DFT results

| Crystal | Symmetry | Case | Functional | Remark | Result | experiment |
|---|---|---|---|---|---|---|
| HfZrPtSe$_{6}$ (hafnium zirconium platinum selenide) | P3m1 | - | r2SCAN-L | - | calculated direct band gap 0.971 eV | - |
| AgAu$_{2}$PSe$_{4}$ | I222 | at 1.5 GPa | hybrid DFT (HSE06) | - | calculated direct band gap 1.606 eV | - |
| ordered Sc$_{0.5}$In$_{0.5}$N | Pmmn | - | hybrid DFT (HSE06) | - | calculated direct band gap 3.135 eV | - |
| ZrTi$_{2}$O$_{6}$ (zirconium titanium oxide) | Cm | at 5 GPa | DFT (r2SCAN) | - | calculated direct band gap 3.476 eV | - |
| SrZn$_{2}$P$_{2}$ (strontium zinc phosphide) | P-3m1 | - | GLLB-SC | - | calculated direct band gap 1.506 eV | smallest direct gap = 1.89 eV (powder, diffuse reflectance) |
| Ba$_{2}$MgAs$_{2}$ (barium magnesium arsenide) | Cmc2$_{1}$ | - | AK13 | - | calculated direct band gap 2.152 eV | - |
| WZrS$_{2}$Se$_{2}$ | P3m1 | - | GFN1-xTB (tight binding) | doubtful: it relaxed to a cell whose proportions differ from the given one's by over 8% | calculated direct band gap 0.382 eV | - |
| BaSrSi4 | F-43m | - | hybrid DFT (HSE06) | - | calculated direct band gap 1.029 eV; harmonic mean of the directional hole effective masses 0.267 m_0; G$_{H}$ 21.27 GPa; Young's modulus E in the Hill approximation 51.85 GPa; elastic constant C$_{11}$ 57.67 GPa; elastic constant C$_{12}$ 17.28 GPa | - |
| α-elemental boron | - | +1.2% biaxial strain in the (0001) plane | HISS | - | calculated direct band gap 2.937 eV | B (amorphous): smallest direct gap = 1.38 eV (film, from spectral dependence of imaginary permittivity, optical constants) |
| ferroelectric LiNbO3 | R3c | -1.2% uniaxial strain along [0001] | optPBE-vdW | - | calculated direct band gap 3.563 eV | unstrained LiNbO3 (R3c): smallest direct gap = 4.0 eV (single crystal, 298 K, direct transition) |
| carbon diselenide | Cmce | - | HSE06+D3 | - | calculated direct band gap 3.283 eV | - |
| Ag$_{2}$GeS$_{3}$ | Cc | +0.5% biaxial strain in the (010) plane | HSE03 | - | calculated direct band gap 1.376 eV | unstrained Ag2GeS3 (Cmc21): smallest direct gap = 2.13 eV (powder, UV-vis diffuse reflectance) |
| Cd3ZnS4 | R3m | - | DFT (PBEsol) | - | calculated direct band gap 1.069 eV | - |
| Rb$_{2}$InSbI$_{6}$ | R3 | at 1 GPa | DFT (r2SCAN) | - | calculated direct band gap 0.325 eV | - |
| CuScO2 | Pna21 | on the lattice of CuGaO2 | hybrid DFT (HSE06) | - | calculated direct band gap 2.894 eV | unstrained CuScO2 (3-layer polytype, R-3m): optical gap = 3.88 eV (powder, UV-vis absorption spectra) |
| CaHgO2 | P63/mmc | - | hybrid DFT (HSE06) | - | calculated direct band gap 3.718 eV | - |
| BaCdOPo | P6$_{3}$mc | +2.25% biaxial strain in the (10-10) plane | hybrid DFT (HSE06) | - | calculated direct band gap 1.280 eV | - |
| NaSrSeCl | R3m | - | DD-r2SCANH | - | calculated direct band gap 4.750 eV | - |
| SrCd$_{2}$O$_{3}$ (strontium cadmium oxide) | Immm | - | hybrid DFT (HSE06) | - | calculated direct band gap 2.035 eV | - |
| cesium hexafluoroiodate(V) | R-3m | - | DFT (r2SCAN) | - | calculated direct band gap 4.460 eV | - |
| rutile germanium oxide | P4$_{2}$/mnm | +4.5% shear strain between [001] and [110] | DFT-LDA | - | calculated direct band gap 1.863 eV | unstrained GeO2 (rutile, P42/mnm): band gap = 4.6 eV (single crystal, spectroscopic ellipsometry) |
| Al$_{2}$CS | I-42d | - | hybrid DFT (HSE06) | - | calculated direct band gap 2.533 eV | - |
| ordered Mg$_{0.5}$Cd$_{0.25}$Zn$_{0.25}$Te | P-42m | - | DFT (r2SCAN) | - | calculated direct band gap 2.054 eV | - |
| LiCdInSe3 | Cm | - | M05-2X | - | calculated direct band gap 4.337 eV | - |